Simulation summary

- Ce₂CuRuSi₂ [P4̄m2, no. 115]: LDA net spin moment 0.12 Bohr magnetons per atom
- CdHg₅S₅Se [P3m1, no. 156]: PBEsol incompressibility 58 GPa
- TiCr₂MnO₈ [Cm, no. 8]: r2SCAN heat of formation -2.34 eV per atom
- BaIr₂Ga₅ [Immm, no. 71]: r2SCAN Debye temperature derived from elastic moduli 238.2 K
- PbTe₂ [I4/mcm, no. 140]: PBEsol atomic volume 32.1 Å3/atom
- lithium niobite (LiNbO₂), -1.2% uniaxial strain along [11-20]: SevenNet-0 (machine-learned potential) ΔE vs. the undeformed cell 0.789 meV per atom, stress along the uniaxial loading direction (positive for tension) -2.119 GPa
- PdAu₆Sn [I4/mmm, no. 139]: OFR2 D(E) averaged from about 0.2 eV below to about 0.2 eV above E_F 0.260 states/eV per atom
- NbRuO4 [Cmmm]: PBEsol+DMFT largest local d moment surviving at long times in the paramagnet 0.860 μB, largest instantaneous d-shell moment m_inst 1.391 μB
- Ca2AuO2Cl [R-3m], +2% biaxial strain in the (0001) plane, other dimensions held: HSE06 mean distance to the closest neighbouring atom 2.276 Å, minimum first-shell coordination distance d_min of Ca 2.286 Å, first-shell Ca bond distance (max.) 2.286 Å
- CuVO₃ [Im3̄, no. 204], +1.6% biaxial strain in the (111) plane, other dimensions held: LDA D(E) averaged from about 0.4 eV below to about 0.4 eV above E_F 0.585 states/eV per atom
- Ca₂ZrO₄ [I4/mmm, no. 139]: MGGAC (remark: doubtful) electron band mass 0.56 m_e
- LuScTa₂O₈ [P2, no. 3], +0.75% biaxial strain in the (100) plane: r²SCANh calculated lowest direct band-gap energy E_dir 5.499 eV
- Au₅Zn₄Pb [P4/mmm, no. 123]: HSE06 (remark: doubtful: it includes the strain energy of another functional's geometry) heat of formation -0.19 eV per atom
- coesite (SiO₂): vdW-DF-cx calculated lowest direct band-gap energy E_dir 5.938 eV; vs lab value: SiO2 (P42/mnm): optical gap 8.75 eV (single crystal, 290 K, optical absorption threshold)
- Ni₂InCuSn₄ [P3̄m1, no. 164]: HSE06 D(E) averaged from about 0.2 eV below to about 0.2 eV above E_F 0.349 states/eV per atom
- RhPtAl₂ [P4/mmm, no. 123]: PBEsol lowest optical phonon frequency at Γ (imaginary shown as negative) 90.78 cm^-1, optical reflectivity at a wavelength of 589 nm 41.16 %, RI at 589 nm 2.317, extinction coefficient at 589 nm 2.179, RI at 193 nm 2.365, extinction coefficient at 193 nm 1.738
- Al₂In₂NPAs₂ [Aem2, no. 39]: HSE06 (remark: doubtful: it includes the strain energy of another functional's geometry) relative energy E_rel (reference: Pmm2 ordering) -45.34 meV per atom
- Co₈TiMn₃Ga₄ [Pm3̄m, no. 221]: LDA D(E) averaged from about 0.4 eV below to about 0.4 eV above E_F 0.640 states/eV per atom, DOS spin polarization near E_F 56.14 %, maximum spin magnetic moment on a single atom 2.681 μB
- VNi₇ [P6̄m2, no. 187]: AM05 (remark: doubtful: it includes the strain energy of another functional's geometry) heat of formation -0.11 eV per atom
- SrGeV2O8 [P-3]: PET-MAD-S 1.6+D3(BJ) (machine-learned potential) polycrystalline shear modulus in the Voigt-Reuss-Hill approximation 33.36 GPa, polycrystalline Young's modulus (Hill) 75.88 GPa, elastic constant C11 68.20 GPa, elastic constant C12 -10.24 GPa, elastic constant C13 35.38 GPa, elastic constant C33 114.2 GPa
- ScIn₂AlN₄ [I4/mmm, no. 139]: PBEsol atomic volume 11.3 Å3/atom
- Ge [P6₃/mmc, no. 194]: LDA atomic volume 18.0 Å3/atom; vs lab value: Ge (Fd-3m): volume 22.64 Å³/atom (298 K, diffraction)
- Hf₅Bi₄ [I4/m, no. 87], +1.6% biaxial strain in the (001) plane: LDA D(E) averaged from about 0.2 eV below to about 0.2 eV above E_F 0.944 states/eV per atom
- TiSi2-type RuAl₂, +2% biaxial strain in the (001) plane: PET-OMAD-S (machine-learned potential) ΔE vs. the undeformed cell 10.56 meV per atom, avg. in-plane stress (+ = tension) 5.937 GPa
- CaZrSeO6 [P312], -1.6% biaxial strain in the (11-20) plane: PET-OMAD-S+D3(BJ) (machine-learned potential) ΔE vs. the undeformed cell 3.214 meV per atom, avg. in-plane stress (+ = tension) -2.681 GPa
- Cd₄ZnS₄Se [R3m, no. 160]: r2SCAN cell parameter a 4.126 Å, lattice parameter c 50.67 Å, density ρ 4.817 g cm⁻³, mean distance to the closest neighbouring atom 2.494 Å
- Mn₂HfTeO₈ [Cmmm, no. 65], spins alternating (001) planes: optB86b-vdW+U (remark: doubtful: it includes the strain energy of another functional's geometry) energy relative to the FM-initialized state -550.9 meV per Mn atom
- YCo₂As₂ [I4/mmm, no. 139]: PBEsol calculated band-gap energy 0.00 eV
- VMn₃Te₈ [R3̄m, no. 166]: vdW-DF-C09 net spin moment 0.85 Bohr magnetons per atom
- OsRuRh₈ [P2/m, no. 10], -3% biaxial strain in the (100) plane: r2SCAN first-shell Os bond distance (max.) 2.703 Å, strain component in the direction normal to (100) 1.807 %
- CrNi₂Al₃ [P4/mmm, no. 123], -2% biaxial strain in the (001) plane: BEEF-vdW (remark: not the ground state) D(E) averaged from about 0.4 eV below to about 0.4 eV above E_F 0.652 states/eV per atom, maximum spin magnetic moment on a single atom 1.934 μB
- CsIrS₂ [R3m, no. 160]: rVV10 electron band mass 0.50 m_e